V4InZnC2 (P-6m2) | r²SCAN | average volume per atom: 12.5 Å^3/atom
MgZn2Se3 (P3m1) | r²SCAN | wavenumber of the lowest-lying optical phonon at the Brillouin zone centre (negative if imaginary): 48.06 cm-1 | average lattice thermal conductivity at 300 K: 13.39 W m⁻¹ K⁻¹ | κ_L perpendicular to c at 300 K: 14.24 W m⁻¹ K⁻¹ | lattice thermal conductivity κ_L along c at 300 K: 11.68 W m⁻¹ K⁻¹ | orientation-averaged phonon thermal conductivity at 300 K for isotopically pure material: 14.18 W m⁻¹ K⁻¹; vs measured: MgZn2Se3 (alloy, P63mc): thermal conductivity = 2.287 W/(m K) (295 K, photopyroelectric calorimetry)
TaRh₅ (No. 65) | MACE-MPA-0 (machine-learned potential) (remark: without LO-TO splitting) | highest Γ-point phonon frequency: 204 cm-1
SrZrO₂Se (No. 99) | TASK (remark: doubtful) | harmonic average of the effective mass of holes over crystal directions: 1.047 mₑ
Na₂PdF₃Br (No. 38) | GGA-PBEsol | E_form: -1.80 eV/atom
K2MgZnAs2 (P-4m2) | r²SCAN | average lattice thermal conductivity at 300 K: 2.754 W m⁻¹ K⁻¹ | κ_L perpendicular to c at 300 K: 3.488 W m⁻¹ K⁻¹ | lattice thermal conductivity κ_L along c at 300 K: 1.286 W m⁻¹ K⁻¹ | orientation-averaged phonon thermal conductivity at 300 K for isotopically pure material: 2.794 W m⁻¹ K⁻¹
LaPt2Ge2 (I4/mmm), on the lattice of LaFe2Ge2 | r²SCAN | average nearest-neighbor distance: 2.558 angstrom | mean Pt-site bond distance (CN = 4): 2.461 angstrom
WTiSi₄ (No. 129) | HSE | calculated energy gap: 0.00 eV